Calculated properties

Bi2TeSe2 (P-3m1, no. 164) was studied in r²SCAN, where its volume equals 32.7 Å³/atom. Measurements on Bi2TeSe2 (R-3m) find a volume of 29.43 Å³/atom (diffraction).
4H-AlN (P63mc) was studied in r²SCAN, where its lattice thermal conductivity in its best direction at 300 K by the Boltzmann equation in r2SCAN equals 259.65 W/(m K).
the Sr2Na2N (01-14) surface (P-3m1, no. 164) was studied in r²SCAN (remark: perhaps lowered by a distortion), where its surface energy equals 0.32 J/m2.
GaZnTa4C (F-43m, no. 216) was studied in r²SCAN, where its shear modulus equals 125 GPa and its Young's modulus equals 317 GPa.
Within r²SCAN, Mg2BC (R3m, no. 160) is found to have a formation energy of 0.06 eV/atom.
Within r²SCAN, Al2PtFe (P4/mmm, no. 123) (spin polarization neglected) is found to have a density of 9.84 g/cm³, a cohesive energy of 5.02 eV/atom and a states at Fermi level of 0.169 per eV per atom.
Within r²SCAN, RuMgCa4 (F-43m, no. 216) is found to have a ratio of the second-greatest to the greatest of the three principal plasma energies of 1, a share of sunlight that a flat surface absorbs of 33 %, a transmittance of daylight through a film 10 nm thick of 36 %, a plasmonic quality −ε1/ε2 at 633 nm of 0.82, a reflectance at 633 nm of 68 % and a contrast of the reflectance between polarisations at 633 nm of 0 points.
Within r²SCAN, NbCuRb2Te4 (Pca21, no. 29) is found to have a formation energy of -0.79 eV/atom.